First-principles data

## 3R-WS2 (R3m), sheet, 3 layers
DFT (LDA) results
remark: doubtful
ionization potential: 5.2 eV
observed: WS2 (R3m): ionisation energy = 5.74 eV (film, 1 layer)

## orthorhombic ordered Ge0.5Si0.5O2 (100) surface (Cmmm), 12.1 Å film
WC results
ionization potential: 8.0 eV

## orthorhombic ordered Sn0.5Si0.5O2 (110) surface (C2221), 10.2 Å film
PBE+D3 results
ionization potential: 8.6 eV

## rhombohedral AlGaMgO4 (11-20) surface (R3m), 4.7 Å film
DFT (LDA) results
ionization potential: 6.7 eV

## monoclinic ordered SnS0.5Se1.5 (Pm), nanosheet, 1 layer
PBE+D3(BJ) results
remark: doubtful
ionization potential: 6.1 eV

## monoclinic WMoS2Se2 (Pm), nanosheet, 1 layer
PBE0@PBE results
ionization potential: 6.0 eV

## rhombohedral MnBi2Te4 (R-3m), nanosheet, 2 layers
DFT (LDA) results
remark: not the ground state
ionization potential: 4.7 eV

## trigonal CdPbSeTe (11-20) surface (P3m1), 9.2 Å film
DFT (PBE) results
ionization potential: 4.7 eV